Computed values

* trigonal Cr1 Mo4 N8 Zr3 (P3m1), -1.6% uniaxial strain parallel to [0001]: DFT-PBEsol (remark: doubtful) calculated energy gap 0.00 eV
* rhombohedral C1 Si1 Ta1 Zr1 (R3m), under an applied pressure of 9 GPa: DFT-PBE a 3.174 angstrom, lattice constant c 19.84 angstrom, ρ_calc 8.989 g/cm3, ⟨dNN⟩ 2.326 angstrom, smallest first-neighbour distance of carbon 2.173 angstrom, longest C bond length in the first coordination shell 2.265 angstrom
* orthorhombic ordered Ga0.25In0.75Sb (Amm2), +2.4% uniaxial strain parallel to [010]: DFT-PBEsol ΔE vs. the undeformed cell 3.470 meV atom⁻¹, axial stress under uniaxial loading (tensile positive) 1.402 GPa
* rhombohedral Ga1 Gd1 O3 (R-3c): DFT-PBE volume 11.6 Å³ per atom
* KScTi2O6 (Pmm2), at 5 GPa: DFT-PBEsol calculated energy gap 2.95 eV
* trigonal B1 In3 N4 (P3m1): DFT-PBEsol heat of formation 0.16 eV atom⁻¹
* tetragonal As1 Be1 Li1 (P4/nmm), +2.25% equibiaxial strain in (110), other strain components zero: SevenNet-0 (machine-learned potential) ΔE vs. the undeformed cell 3.606 meV atom⁻¹, mean biaxial stress (tension positive) 1.690 GPa
* half-Heusler MnPtSb: DFT-r2SCAN volume 20.0 Å³ per atom; vs measured: volume = 19.81 Å³/atom (diffraction)
* tetragonal Ge1 Mo1 Si1 (I4mm), (001) in-plane biaxial strain of +1%: DFT-PBEsol (remark: doubtful) N(E) within ~0.2 eV of EF 0.124 states/eV per atom
* MgYAuCd (F-43m): PET-OMat-S (machine-learned potential) (remark: without LO-TO splitting) top zone-centre optical mode 191 cm-1
* hexagonal Te1 Zn1 (P6_3mc), (0001) in-plane biaxial strain of +2%: DFT (LDA) volume 28.7 Å³ per atom; vs measured: unstrained Te1 Zn1 (F-43m): volume = 28.22 Å³/atom (diffraction)
* alpha-GeTe (R3m), +2.4% uniaxial strain parallel to [0001]: DFT-PBE (remark: without LO-TO splitting) top zone-centre optical mode 166 cm-1; vs measured: unstrained GeTe (rhombohedral, R3m): highest zone-centre phonon = 122 cm⁻¹ (A1 mode, Raman)
* 2H-WSSe (P63mc): revTPSS calculated minimum vertical band gap 1.712 eV; vs measured: WSSe (alloy, P63/mmc): optical gap = 1.77 eV (1 layer, micro-photoluminescence peak)
* monoclinic Li3 Mn2 Ni5 O12 (C2): PBE+U largest single-site spin moment (m_max) 3.190 μ_B
* rhombohedral Bi1 P3 (R-3m), under an applied pressure of 2 GPa: PBEsol+D3(BJ) N(E) within ~0.2 eV of EF 0.285 states/eV per atom
* cubic Cu1 H3 Zn1 (Pm-3m): DFT-PBEsol volume 8.2 Å³ per atom
* orthorhombic ordered Ta0.5Nb0.5O2 (Cmmm): DFT-PBE volume 12.0 Å³ per atom
* orthorhombic Ga4 Ni1 Tm1 (Cmcm): DFT-PBE volume 17.0 Å³ per atom
* rhombohedral Al1 Ga2 Lu1 S6 (R3), +4.5% equibiaxial strain in (0001), other strain components zero: MACE-MPA-0+D3(BJ) (machine-learned potential) ΔE vs. the undeformed cell 42.22 meV atom⁻¹, mean biaxial stress (tension positive) 6.354 GPa
* LaYbTi2O6 (P4/mmm): DFT-r2SCAN N(E) within ~0.2 eV of EF 0.261 states/eV per atom
* rhombohedral La4 Se3 (R-3m): PET-OMat-S (machine-learned potential) (remark: without LO-TO splitting) top zone-centre optical mode 177 cm-1
* Si3GeO8 (Pmmm), +0.5% uniaxial strain along [100]: rigid-ion Morse (force field) volume 8.6 Å³ per atom
* cubic Co1 Mo1 Ni2 (F-43m): EAM (force field) (remark: without LO-TO splitting) top zone-centre optical mode 253 cm-1
* cubic La1 Na1 O6 Zr2 (Fm-3m): WC (remark: doubtful: it includes the strain energy of another functional's geometry) heat of formation -3.14 eV atom⁻¹